Task: estimate the DFT (PBEsol) result for PdAu2Sn4 [C2/m, monoclinic].
Answer: average volume per atom 22.6 Å³ per atom

Q: What does HSE06 hybrid DFT give for Cd2ZnSeTe2 [I-4m2]?
A: The average volume per atom is 31.0 Å³ per atom.

Q: What does PET-OMat-S (machine-learned potential) give for silver indium selenide [Fdd2, orthorhombic]?
A: The average volume per atom is 29.0 Å³ per atom.
In the lab, AgInSe2 (I-42d) shows a volume of 27.27 Å³/atom (diffraction).

Q: What does HSE06 hybrid DFT give for TiNb2Mo4Al [C2/m, monoclinic]?
A: The average volume per atom is 15.9 Å³ per atom.

Q: What does HSE06 hybrid DFT give for Cs2InCrCl6 [Fm-3m, cubic] (remark: not the ground state)?
A: The average volume per atom is 31.4 Å³ per atom.

Q: What does DFT (PBEsol) give for La3RhAg2In3 [P-62m, hexagonal]?
A: The average volume per atom is 24.1 Å³ per atom.

Q: What does r2SCAN meta-GGA give for Ba2ScTaO6 [P4/mmm, tetragonal]?
A: The average volume per atom is 14.0 Å³ per atom.

Task: estimate the DFT (PBEsol) result for Co14AgRh [Cm, monoclinic].
Answer: average volume per atom 11.0 Å³ per atom

Q: What does r2SCAN meta-GGA give for RhNi2Al4 [C2/m, monoclinic]?
A: The average volume per atom is 13.4 Å³ per atom.

Task: estimate the rigid-ion Morse (force field) result for alpha-quartz GeO2 [P3221].
Answer: average volume per atom 16.6 Å³ per atom
Measurements on it find a volume of 13.54 Å³/atom (298 K, diffraction).

Task: estimate the r2SCAN meta-GGA result for Ta3Ir5 [Pbam].
Answer: average volume per atom 15.5 Å³ per atom

Q: What does HSE12s give for Mn3Ir3Co3Pb2Si [Imm2]?
A: The average volume per atom is 15.3 Å³ per atom.

Q: What does PET-OMat-S (machine-learned potential) give for Ir2CoPt [P4mm]?
A: The average volume per atom is 13.9 Å³ per atom.

Task: estimate the PET-OMat-S (machine-learned potential) result for Mn3Ge2 [R-3m, rhombohedral].
Answer: average volume per atom 13.8 Å³ per atom

Q: What does PET-OMat-S (machine-learned potential) give for Sr3MgIn2 [P4/mmm, tetragonal] (remark: doubtful: it relaxed to a cell whose proportions differ from the given one's by over 8%)?
A: The average volume per atom is 34.8 Å³ per atom.

Task: estimate the r2SCAN meta-GGA result for La4BiAsPTe [P2/m].
Answer: average volume per atom 32.0 Å³ per atom